Simulation summary

Lu2AgC in R-3m
functional: MACE-MPA-0 (machine-learned potential)
remark: without LO-TO splitting
highest Γ-point phonon frequency: 365 cm^-1

hexagonal diamond Si in P63/mmc, -0.5% uniaxial strain along [0001]
functional: PET-MAD-S 1.6 (machine-learned potential)
remark: without LO-TO splitting
highest Γ-point phonon frequency: 512 cm^-1
experiment: unstrained Si (4-layer polytype, P63/mmc): highest zone-centre phonon 516 cm⁻¹ (powder, Raman at room temperature)

strontium dioxide in Cmcm, orthorhombic, on the lattice of CaO2
functional: PBEsol+D3
remark: without LO-TO splitting
highest Γ-point phonon frequency: 906 cm^-1
experiment: unstrained SrO2 (I4/mmm): highest zone-centre phonon 865 cm⁻¹ (powder, Raman)

cubic aluminium nitride in F-43m, cubic
functional: DFT-r2SCAN
remark: without LO-TO splitting
highest Γ-point phonon frequency: 664 cm^-1
experiment: AlN (F-43m): highest zone-centre phonon 646 cm⁻¹ (film, infrared spectroscopic ellipsometry)

CaScZn4 in Pmmm, +2% biaxial strain in the (001) plane, other dimensions held
functional: DFT-HSE06
remark: without LO-TO splitting
highest Γ-point phonon frequency: 208 cm^-1

ordered Hg$_{0.5}$Zn$_{0.5}$Se in I-42d, tetragonal
functional: Stillinger-Weber (force field)
remark: without LO-TO splitting
highest Γ-point phonon frequency: 313 cm^-1

Rh$_2$In$_3$ in P-3m1, trigonal, -0.8% uniaxial strain along [0001]
functional: DFT-PBEsol
remark: without LO-TO splitting
highest Γ-point phonon frequency: 208 cm^-1

Cs$_2$AgRhCl$_6$ in P-3m1, trigonal, +2% biaxial strain in the (10-10) plane, other dimensions held
functional: DFT-r2SCAN
remark: without LO-TO splitting
highest Γ-point phonon frequency: 298 cm^-1

Cs$_2$OsO$_2$F$_4$ in C2/m, monoclinic
functional: DFT-r2SCAN
remark: without LO-TO splitting
highest Γ-point phonon frequency: 948 cm^-1

Ta$_5$Pd$_2$ in I4/mmm, tetragonal, +2.4% biaxial strain in the (001) plane, other dimensions held
functional: DFT-PBEsol
remark: without LO-TO splitting
highest Γ-point phonon frequency: 174 cm^-1

Al2IBr in C2/m
functional: PET-OMat-S+D3(BJ) (machine-learned potential)
remark: without LO-TO splitting
highest Γ-point phonon frequency: 486 cm^-1

VRh in P2/m, monoclinic
functional: DFT-HSE06
remark: without LO-TO splitting
highest Γ-point phonon frequency: 304 cm^-1

diindium monoxide in P6$_3$mc, hexagonal
functional: DFT-r2SCAN
remark: without LO-TO splitting
highest Γ-point phonon frequency: 230 cm^-1

SrAs in Immm, orthorhombic
functional: DFT-PBEsol
remark: without LO-TO splitting
highest Γ-point phonon frequency: 249 cm^-1

Re$_5$Ga in Cmmm, orthorhombic, +1.5% biaxial strain in the (100) plane
functional: DFT-PBEsol
remark: without LO-TO splitting
highest Γ-point phonon frequency: 204 cm^-1

CaAu$_2$As$_2$ in I4/mmm, tetragonal
functional: MACE-MPA-0 (machine-learned potential)
remark: doubtful: it relaxed to a cell whose proportions differ from the given one's by over 8%; without LO-TO splitting
highest Γ-point phonon frequency: 193 cm^-1